Calculated properties

## rhombohedral AgAsSe2 (R-3m)
RPBE results
a: 3.953 Å
cell parameter along the c axis: 20.108 Å
expt.: a = 3.915, c = 20.376 Å (diffraction)

## monoclinic KSi2P3 (C2/c)
HSE06+D3 results
formation enthalpy: -0.43 eV per atom

## α-BiB3O6 (C2)
PBE results
remark: it relaxed far from the starting structure
calculated direct gap Eg^dir: 4.26 eV

## β-pyrochlore RbOs2O6
PBEsol results
mean atomic volume: 14.3 Å3/atom
expt.: volume 14.37 Å³/atom (300 K, diffraction)